First-principles data

SnSi₂O₆ in #5 / PET-OMat-S (machine-learned potential) / volume per atom 14.9 Å³ per atom
TiSi2-type RuAl₂ / DFT-PBEsol / ΔHf -0.69 eV per atom
B27-TiB, biaxially strained by +0.8% in the (001) plane / optB88-vdW / average DOS within approximately ±0.2 eV of the Fermi level 0.505 states/eV per atom
Sb2Pb2O7 in Fd-3m, +2% uniaxial strain along [110] / SCAN (remark: doubtful: the cells may differ in a second way, such as a distortion that only some of them made, so their differences needn't come from the stated change) / average DOS within approximately ±0.4 eV of the Fermi level 0.187 states/eV per atom
Nb₃Ni₃SnGeSi₂ in #6 / PET-OMat-S (machine-learned potential) / volume per atom 15.9 Å³ per atom
LiMg2 in P-3m1, +2.25% uniaxial strain along [11-20], other dimensions held / DFT-r2SCAN / average DOS within approximately ±0.2 eV of the Fermi level 0.409 states/eV per atom
ordered Hf₀.₅Ti₀.₅O₂ in #125 / DFT-PBE / calculated band gap Eg 3.01 eV; vs expt.: Hf0.5Ti0.5O2 (orthorhombic, Pbcn): optical gap = 3.42 eV (nanostructure, nanocrystalline sputtered film, allowed indirect transition, optical transmission)
InGa3Te2Se2 in P3m1, -3% biaxial strain in the (0001) plane / PBE+D3(BJ) / volume per atom 27.1 Å³ per atom
wurtzite ZnTe in P63mc / DFT (LDA) / G_VRH 25.51 GPa / E_VRH 66.50 GPa / C11 93.15 GPa / C12 42.48 GPa / C13 31.36 GPa; vs expt.: ZnTe (F-43m): shear modulus = 23.5 GPa, Young's modulus = 61 GPa (literature aggregate value)
monoclinic NaOH, ε_biax = +2% in the (001) plane, all other strains zero / PBE+D4 / calculated band gap Eg 3.03 eV
Zn₂SiGeP₄ in #7 / DFT-r2SCAN / shortest Ge nearest-neighbour distance 2.313 Å / first-shell Ge bond distance (max.) 2.345 Å
SnReS₂Se₂ in #187 / DFT-r2SCAN (remark: doubtful: it includes the strain energy of another functional's geometry) / ΔHf -0.09 eV per atom
ZrS2, sheet / PET-OMAD-S+D3(BJ) (machine-learned potential) / lowest ω_opt(Γ) (< 0 if imaginary) 154.1 cm-1
AlN / DFT-PBE / unit-cell edge length a 3.129 Å / unit cell dimension c 5.016 Å / calculated density 3.201 g/cm³ / average nearest-neighbor distance 1.902 Å / shortest N nearest-neighbour distance 1.902 Å / first-shell N bond distance (max.) 1.914 Å; vs expt.: a = 3.111, c = 4.978 Å (wurtzite, 298 K), density = 3.26 g/cm³ (2H)
Ba₃SrTi₂O₈ in #38 / MACE-MPA-0 (machine-learned potential) / ΔHf -3.11 eV per atom
TiO₂ in #137, 6 GPa / DFT-PBE / volume per atom 9.7 Å³ per atom; vs expt.: TiO2 (P42/mnm) at ambient pressure: volume = 10.38 Å³/atom (diffraction)